We ran DFT-HSE06 on cubic SrVO$_3$ (ferromagnetic order) (remark: doubtful) and found that its net magnetic moment μ is 0.20 μB/atom. When RbGdNb$_2$O$_7$ (rubidium gadolinium niobium oxide) [P4/mmm] is calculated with PBE+U, the net magnetic moment μ is 0.64 μB/atom. We ran revPBE on Mn$_2$PtPd intermetallic [Pmmm] (remark: not the ground state) and found that its net magnetic moment μ is 2.20 μB/atom. When TiAg intermetallic [Pm$\bar{3}$m] is calculated with DFT (LDA), the net magnetic moment μ is 0.40 μB/atom. When HfCrCN [R3m] is calculated with DFT-PBE, the net magnetic moment μ is 0.61 μB/atom. When Cd$_4$CrAlO$_7$ (cadmium chromium aluminum oxide) [P6$_3$/mmc] is calculated with PBE+U, the net magnetic moment μ is 0.23 μB/atom. We ran DFT-PBE on Pb2RuSnO6 [P4/mmm] and found that its net magnetic moment μ is 0.13 μB/atom. When ordered CoGe$_{0.4}$Si$_{0.6}$ [P4/mmm] (at 4 GPa) is calculated with DFT-PBEsol, the net magnetic moment μ is 0.25 μB/atom. We ran DFT-PBEsol on Fe$_3$CoPt$_3$Ni$_5$ intermetallic [Pmm2] and found that its net magnetic moment μ is 1.20 μB/atom. When ZrVN$_2$ (zirconium vanadium nitride) [P$\bar{3}$m1] is calculated with DFT-PBE, the net magnetic moment μ is 0.21 μB/atom. We ran DFT-PBEsol on GaVS$_2$Se$_2$ [P2/m] and found that its net magnetic moment μ is 0.07 μB/atom. When SrFe$_2$HfO$_6$ (strontium iron hafnium oxide) [R3] is calculated with DFT-r2SCAN, the net magnetic moment μ is 0.00 μB/atom. We ran DFT (LDA) on FeCr$_2$O$_4$ (iron chromite) [Fd$\bar{3}$m] and found that its net magnetic moment μ is 0.28 μB/atom. Measurements on it find a saturation moment per atom of 0.12 μB (spinel, 4 K). When PdCo$_5$ intermetallic [P$\bar{6}$m2] is calculated with DFT-r2SCAN, the net magnetic moment μ is 1.55 μB/atom. We ran DFT-PBE on O'3-NaNiO2 [C2/m] (remark: not the ground state) and found that its net magnetic moment μ is 0.00 μB/atom. We ran DFT-PBE on Heusler MnCo$_2$Si [Fm$\bar{3}$m] (at 2.5 GPa) and found that its net magnetic moment μ is 1.25 μB/atom. When MnCo2Si (L2_1 full Heusler, Fm-3m) at ambient pressure is measured, the saturation moment per atom is 1.268 μB (4 K, neutron diffraction). We ran DFT-PBEsol on Ni4Pd [Immm] and found that its net magnetic moment μ is 0.60 μB/atom. We ran LAK on CrPbO$_4$ (chromium lead oxide) [Cmmm] and found that its net magnetic moment μ is 0.33 μB/atom. We ran DFT-r2SCAN on NiVO$_3$F$_2$ [Cmcm] and found that its net magnetic moment μ is 0.43 μB/atom. When YNi5 [P6/mmm] (+3% biaxial strain in the (0001) plane) is calculated with TPSS, the net magnetic moment μ is 0.24 μB/atom. When GdTaO4 [P2/c] is calculated with PBE+U, the net magnetic moment μ is 1.17 μB/atom. Experiment gives GdTaO4 (C2/c) a saturation moment per atom of 1.147 μB (powder, saturating magnetisation at 2 K and 9 T). When MnFe2Co [C2/m] is calculated with DFT-PBEsol, the net magnetic moment μ is 2.08 μB/atom. When MnZnTe$_2$ (manganese zinc telluride) [Cm] is calculated with DFT-HSE06, the net magnetic moment μ is 0.00 μB/atom. We ran DFT-PBEsol on a sheet of CoCrCl6 and found that its net magnetic moment μ is 0.38 μB/atom. When FeRhNi$_2$ intermetallic [Pmm2] is calculated with DFT (LDA), the net magnetic moment μ is 1.13 μB/atom. When L12 Pd$_3$Fe is calculated with DFT-PBEsol, the net magnetic moment μ is 1.08 μB/atom. As measured, it has a saturation moment per atom of 1.09 μB (Cu3Au type, 0 K, ordered state). We ran PW91 on MnS$_2$ (manganese disulfide) [Pa$\bar{3}$] and found that its net magnetic moment μ is 0.33 μB/atom. When monoclinic Cr3Se4 [C2/m] is calculated with DFT-PBE, the net magnetic moment μ is 1.42 μB/atom. When ordered Hf$_{0.5}$Ti$_{0.5}$VO$_4$ [Pm] is calculated with HSE03, the net magnetic moment μ is 0.17 μB/atom. We ran DFT (LDA) on 1T-chromium disulfide ([1$\bar{1}$00] axis strained uniaxially by +2.4%) and found that its net magnetic moment μ is 0.69 μB/atom. We ran WC on Fe$_2$PtNi intermetallic [Pmm2] (biaxially strained by -1.5% in the (010) plane) and found that its net magnetic moment μ is 1.52 μB/atom. We ran DFT-PBE on MnCoPd$_3$Fe$_3$ intermetallic [P$\bar{4}$m2] (remark: doubtful) and found that its net magnetic moment μ is 1.88 μB/atom.